Calculated properties

| Compound | Symmetry | Case | Theory | Remark | Result | experiment |
|---|---|---|---|---|---|---|
| Ti5TaAl2C4 | P3m1 | Zn substituting for Al (next to 6 Al, 3 Ta and 3 Ti), 25% Zn | PBEsol | - | electronic density of states near the Fermi level (within about 0.4 eV) 0.349 states/eV per atom | - |
| silver pertechnetate(001) slab | I41/a | 11.1-Å-thick slab | PBE | doubtful: it includes the strain energy of another functional's geometry | surface energy -0.03 J/m2 | - |
| CoWP(001) slab | Pnma | 6.7-Å-thick slab | r2SCAN | - | average nearest-neighbor distance 2.235 Å; film thickness measured between the outermost atomic centers 5.508 Å; closest atom–atom distance 2.139 Å | - |
| SiGe4C | Cm | - | PET-OMat-S (machine-learned potential) | - | formation energy from the elements 0.36 eV per atom | - |
| Mg4S3Te | Pm | Br substitutional on Te (site 2 of 2), 1 in every 4 substituted | r2SCAN | - | net spin magnetisation per cell 1 μ_B; largest local magnetic moment (spin contribution) 0.065 μ_B | - |
| B3As2Sb | Imm2 | (100) surface, 3.5 Å film | PBE | - | E_vac − E_VBM 5.09 eV | - |
| HfPtSi2 | Pmn21 | (100) surface, 8.2 Å film | revPBE | doubtful: it includes the strain energy of another functional's geometry | surface energy 1.04 J/m2 | - |
| Hf3SSe5 | P3m1 | neutral antisite S on the Se sublattice (site 3 of 5), 36-atom supercell | LDA | - | computed largest gap near E_F 0.387 eV; computed gap between the highest occupied and lowest unoccupied levels 0.387 eV | - |
| HfTiSi2 | - | (010) film, thickness ≈ 10 Å, indices referred to the ordered cell | LDA | - | vacuum work function 4.18 eV | - |
| NiCu | P-6m2 | Co substitutional on Cu, 8.33% Co doping | LDA | doubtful | largest local magnetic moment (spin contribution) 1.621 μ_B | - |
| aluminum(110) slab | - | 8.5-Å-thick slab | r2SCAN | doubtful: it includes the strain energy of another functional's geometry | surface energy 1.14 J/m2 | Al (Fm-3m): mean surface energy = 0.98 J/m² (crystal-vapor) |
| Na2CdCl4 | Pbam | - | RPBE+D3 | - | computed VBM–CBM gap 3.97 eV | - |
| GaAlSb2(100) slab | P-4m2 | 10.9-Å-thick slab | PET-OMAD-S+D3(BJ) (machine-learned potential) | - | surface energy 0.83 J/m2 | - |
| β-lithium arsenate | - | neutral O monovacancy (site 3 of 3), 32-atom supercell, elemental reference states | r²SCAN+D4 | doubtful: it includes the strain energy of another functional's geometry | formation energy E_f 3.56 eV | - |
| YCI | - | sheet | PBEsol | - | electronic density of states near the Fermi level (within about 0.4 eV) 0.249 states/eV per atom | - |
| GaIn3N4 | P3m1 | C substitutional on N (site 3 of 4), 25% C doping | PBE | - | computed gap between the highest occupied and lowest unoccupied levels 0.000 eV | - |
| VTa2NbC4 | Pmm2 | neutral vanadium monovacancy, 32-atom supercell, elemental reference states | rev-vdW-DF2 | doubtful: it includes the strain energy of another functional's geometry | formation energy E_f 4.20 eV | - |
| InAlO3 | P63/mmc | P substitutional on O (4-fold site), 1 in every 18 substituted | PBEsol | - | ΔE_sub 7.17 eV | - |
| Zr4NiPd3Sn4 | P-43m | - | PBE | - | average volume per atom 21.2 Å^3/atom | - |
| Pb3SSeTe | P3m1 | - | PBE | - | Voigt–Reuss–Hill shear modulus 26.37 GPa; VRH Young's modulus 66.27 GPa; elastic stiffness c11 78.69 GPa; elastic stiffness c12 24.15 GPa; elastic stiffness c13 34.03 GPa | - |
| NiCuAl(100) slab | I4mm | 7.3-Å-thick slab | PBE | doubtful | electronic density of states near the Fermi level (within about 0.2 eV) 0.594 states/eV per atom | - |
| Hf3ZrS4Se4 | Pm | sheet, 1 layer | PBE+D3(BJ) | - | cleavage energy E_cl 0.41 J/m2 | - |
| silver(111) slab | - | 7.0-Å-thick slab | PBE | - | computed VBM–CBM gap 0.00 eV | bulk Ag (Fm-3m): band gap = 0 eV (a metal, no gap) |
| CaSiGe | P3m1 | - | PBE | - | electronic density of states near the Fermi level (within about 0.4 eV) 0.149 states/eV per atom; E_mix (ref. CaGe2 and CaSi2, both P-3m1) 19.83 meV/atom | - |